First-principles data

## InB3As4 [P-43m]
PET-MAD-S 1.6 (machine-learned potential) results
volume per atom: 17 A^3/atom

## AgIn$_{2}$Zn [No. 225]
PET-OMAD-S (machine-learned potential) results
ΔH$_{f}$: 0.1 eV atom⁻¹

## Ni$_{4}$Pt$_{3}$ [No. 12], spin-polarized, FM
PBE results
volume per atom: 13 A^3/atom

## BiMg [No. 187], under biaxial strain of +2% in the (0001) plane
LDA results
remark: doubtful
elastic strain energy: 0.792 meV atom⁻¹

## Ba$_{2}$O$_{9}$SrTi$_{3}$ [No. 6], under biaxial strain of -1.2% in the (001) plane
MACE-MPA-0+D3(BJ) (machine-learned potential) results
volume per atom: 13 A^3/atom

## HNNi$_{2}$ [No. 115]
r2SCAN results
remark: doubtful
mean density of states in a window of roughly ±0.2 eV centred on E$_{F}$: 0.183 states/eV per atom

## AgMg$_{3}$ [No. 194], in the AgPb$_{3}$ lattice
PBEsol results
theoretical E$_{gap}$: 0.0 eV
experiment: unstrained AgMg3 (phase not stated): band gap = 0 eV (metallic, no gap)

## AgBr$_{2}$HMg [No. 10]
PBE+U results
remark: doubtful
harmonic mean of the directional hole effective masses: 0.901 m_e

## germanium monoselenide (GeSe) [No. 62], in the GeS lattice
optB88-vdW results
electron effective mass: 0.19 m_e

## WMoSe4, sheet, +1% biaxial strain in its plane
PBE0@PBE results
theoretical minimum direct band gap: 2.535 eV

## Mg$_{6}$O$_{7}$Zn [No. 166]
PBEsol results
lowest q = 0 optical phonon frequency ν$_{opt}$ (minus sign if imaginary): 92.27 cm-1
direction-averaged optical dielectric constant: 3.395
orientationally averaged refractive index in the long-wavelength limit: 1.843
refractive index difference n$_{e}$ − n$_{o}$: -0.013

## Bi2Te2Se, sheet, +1.6% biaxial strain in its plane
PET-MAD-S 1.6 (machine-learned potential) results
lowest q = 0 optical phonon frequency ν$_{opt}$ (minus sign if imaginary): 32.36 cm-1

## KBiZr2O6 [Pmm2], at 5 GPa
MACE-MPA-0 (machine-learned potential) results
volume per atom: 15 A^3/atom

## AsGaLa [No. 119]
PBE+D3(BJ) results
volume per atom: 23 A^3/atom

## SeTeW, sheet, +1% in-plane biaxial strain
LDA results
elastic strain energy: 2.127 meV atom⁻¹
avg. in-plane σ$_{2D}$ (tension > 0): 1.288 N/m

## CaO$_{6}$Sn$_{2}$Sr [No. 123]
PBEsol results
polycrystalline shear modulus in the Voigt-Reuss-Hill approximation: 88.80 GPa
Hill-averaged Young's modulus: 224.8 GPa
second-order elastic constant C$_{11}$: 314.3 GPa
second-order elastic constant C$_{12}$: 84.12 GPa
second-order elastic constant C$_{13}$: 81.77 GPa

## zinc-blende indium(III) nitride
GFN1-xTB (tight binding) results
remark: without LO-TO splitting
highest Γ-point phonon frequency: 425 cm-1
experiment: InN (F-43m): highest zone-centre phonon = 457 cm⁻¹ (film, Raman scattering)

## rock-salt lead(II) telluride, +1.2% [001] uniaxial strain
GW (G0W0@PBE) results
theoretical minimum direct band gap: 1.071 eV
experiment: unstrained PbTe (rocksalt, Fm-3m): smallest direct gap = 0.32 eV (300 K, direct)

## cubic BaZrO3 [Pm-3m], at 4.5 GPa
LDA results
static k value: 53
experiment: BaZrO3 (perovskite, Pm-3m) at ambient pressure: static permittivity = 40 (ceramic)

## AlO$_{2}$Se$_{2}$V [No. 187], under 2 GPa
PBE+D3(BJ) results
largest on-site spin moment: 0.363 μB

## ordered Cd$_{0.625}$Hg$_{0.375}$Te [No. 6], Pm configuration, 50% heteroatomic pairs
r2SCAN results
volumetric mass density: 6.402 g/cc
average distance from each atom to its closest neighbor: 2.841 Å
a-axis lattice constant: 8.019 Å
length of lattice vector b: 4.644 Å
length of lattice vector c: 15.22 Å
interaxial angle β in the conventional cell: 90.04 deg

## nickel orthotellurate (Ni$_{3}$TeO$_{6}$) [No. 146]
r2SCAN results
a-axis lattice constant: 5.096 Å
length of lattice vector c: 13.77 Å
volumetric mass density: 6.430 g/cc
average distance from each atom to its closest neighbor: 1.968 Å
shortest Te–neighbor distance in the first coordination shell: 1.927 Å
longest Te bond length in the first coordination shell: 1.971 Å
experiment: a = 5.103, c = 13.755 Å (diffraction)

## ordered Mg$_{0.375}$Zn$_{0.625}$Te [No. 25], Pmm2 configuration, 54% heteroatomic pairs
HSE06@PBE results
theoretical E$_{gap}$: 2.3 eV

## BaSrTa2O6 [Amm2]
r2SCAN results
remark: doubtful
DOS at the Fermi level: 0.251 states/eV per atom